Calculated properties

| Formula | Symmetry | Case | expt. | Theory | Remark | Result |
|---|---|---|---|---|---|---|
| zircon-type BiVO$_{4}$ | - | at 12 GPa | - | WC | - | computed band-gap energy 2.00 eV |
| Pb2TiVS6 | Pmm2 | - | - | HSE06 | - | largest local spin magnetic moment μ$_{spin}$ 0.968 μB |
| Al1 O3 Sc1 | R3c | uniaxial strain ∥ [1-100]: +1% | unstrained Al1 O3 Sc1 (perovskite, Pnma): density 4.28 g/cm³ | r2SCAN | - | a-axis lattice constant 5.102 Å; unit-cell parameter c 13.13 Å; theoretical density 4.067 g/cm^3; mean distance to the closest neighbouring atom 1.911 Å; distance from aluminum to the closest atom in its first coordination shell 1.869 Å; longest Al bond length in the first coordination shell 1.984 Å |
| Al6 Cd4 O12 S1 | I-43m | uniaxial strain ∥ [111]: -2% | - | PBE | - | energy difference ΔE with respect to the unstrained lattice 2.057 meV/atom; uniaxial stress σ (positive in tension) -1.992 GPa |
| Al2 Fe1 La3 O9 | P4/mmm | -2.4% biaxial strain parallel to (001) | - | PBEsol | - | net magnetic moment μ 0.16 μB per atom |
| As2 Cu1 Mn1 Sr1 | I-4m2 | - | - | PBEsol | - | E$_{f}$ -0.53 eV/atom |
| Cd5Zn2S7 | R3m | - | - | PET-OMat-S (machine-learned potential) | - | E$_{f}$ -0.67 eV/atom |
| Co4 Fe5 Ni1 | R-3m | +0.75% biaxial strain parallel to (0001) | - | PBEsol | - | volume per atom 11.1 Å³ per atom |
| B2 N1 P1 | P-6m2 | - | - | GFN1-xTB (tight binding) | doubtful: it relaxed to a cell whose proportions differ from the given one's by over 8% | volume per atom 13.0 Å³ per atom |
| Ga1 In1 Se1 Te1 | Cm | - | - | PBE+D3(BJ) | - | a-axis lattice constant 16.78 Å; b-axis length 4.056 Å; unit-cell parameter c 6.963 Å; theoretical density 5.514 g/cm^3; mean distance to the closest neighbouring atom 2.619 Å; cell angle beta (conventional cell) 96.33 ° |
| Li2MnO2 | P-3m1 | +1% uniaxial strain along [0001] | unstrained Li2MnO2 (P-3m1): a = 3.195, c = 5.303 Å (diffraction) | PBEsol | - | a-axis lattice constant 3.161 Å; unit-cell parameter c 5.286 Å; theoretical density 3.660 g/cm^3; mean distance to the closest neighbouring atom 1.995 Å; distance from lithium to the closest atom in its first coordination shell 1.935 Å; longest Li bond length in the first coordination shell 2.056 Å |
| InAlSe3 | Cm | - | - | PBE+D3(BJ) | - | volume per atom 23.9 Å³ per atom |
| Ge1 Ni1 | Pm-3m | - | - | PBE | without LO-TO splitting | highest optical phonon frequency at Γ 135 cm-1 |
| Co1 Rh1 Ru1 Ta1 | Pmmm | at 5 GPa | - | PET-OMat-S (machine-learned potential) | - | volume per atom 13.6 Å³ per atom |
| Ag1 Cu1 Sn2 | Pmma | - | - | RPBE | - | average DOS within approximately ±0.2 eV of the Fermi level 0.387 states/eV per atom |
| Cd4 La1 Sr1 | F-43m | - | - | r2SCAN | - | average DOS within approximately ±0.2 eV of the Fermi level 0.497 states/eV per atom |
| Ge1 Mg1 N2 | P3m1 | -2.25% biaxial strain parallel to (0001) | - | MS2 | - | energy difference ΔE with respect to the unstrained lattice 13.85 meV/atom; mean in-plane stress σ$_{∥}$ (positive = tensile) -8.099 GPa |
| Hg1 Mn1 Te2 | P-4m2 | - | - | LDA | - | largest local spin magnetic moment μ$_{spin}$ 3.915 μB |
| YAlO3 | R32 | on the lattice of ScAlO3 | - | PBE0 | - | computed band-gap energy 7.41 eV |
| Pb2SnTiO6 | P4/mmm | - | - | PBE0 | - | computed lowest direct band-gap energy E$_{dir}$ 3.767 eV |
| LiCaAlP2 | Pmmm | -2.25% biaxial strain in the (001) plane | - | PET-MAD-S 1.6 (machine-learned potential) | - | volume per atom 23.3 Å³ per atom |
| P2 Si1 Zn1 | P3m1 | - | - | PET-MAD-S 1.6 (machine-learned potential) | - | volume per atom 19.1 Å³ per atom |
| Au1 Ge1 Sc1 | P6$_{3}$mc | +1% biaxial strain parallel to (11-20) | - | PBEsol | doubtful: the average over energy may be far from the value at the Fermi level itself, and can even change the other way | average DOS within approximately ±0.2 eV of the Fermi level 0.306 states/eV per atom |
| C1 Hf2 N1 | C2/m | - | - | PBE | - | E$_{f}$ -1.42 eV/atom |
| C3 Nb2 W1 | P-3m1 | at 2.5 GPa | - | PBE | - | volume per atom 10.9 Å³ per atom |
| Pb1 S1 Sn1 Te1 | Pmm2 | - | - | r2SCAN | - | a-axis lattice constant 4.312 Å; b-axis length 6.206 Å; unit-cell parameter c 4.688 Å; theoretical density 6.428 g/cm^3; mean distance to the closest neighbouring atom 2.924 Å; distance from lead to the closest atom in its first coordination shell 3.118 Å |
| C3 Ge1 Si4 | Pmm2 | - | - | rev-vdW-DF2 | - | E$_{f}$ 0.30 eV/atom |
| Ag | Fm-3m | - | volume 17.06 Å³/atom (diffraction) | PBEsol | - | volume per atom 16.7 Å³ per atom |
| O2 Sn1 | P3$_{2}$21 | - | - | PET-OMat-S (machine-learned potential) | - | elastic constant C$_{44}$ 10.29 GPa |
| Ag6 Al3 Au5 | P3m1 | fixed Au$_{5}$Ag$_{6}$In$_{3}$ cell | - | PBE | - | average DOS within approximately ±0.4 eV of the Fermi level 0.270 states/eV per atom |
| I6 Pb2 Sn1 | P3m1 | +1.5% biaxial strain parallel to (0001) | - | rev-vdW-DF2 | doubtful | directional harmonic mean hole mass ⟨1/m$_{h}$*⟩⁻¹ 1.092 m_0 |
| In3AlAs4 | Cm | -0.5% biaxial strain in the (001) plane | - | PBEsol | - | longest In bond length in the first coordination shell 2.654 Å; ε$_{⊥}$ (normal to the (001) plane) 0.462 % |